First-principles data

formula  theory  volume [Å³/atom]  measured
marcasite-type OsP2  HSE06+D3  14.1  volume = 14.64 Å³/atom (diffraction)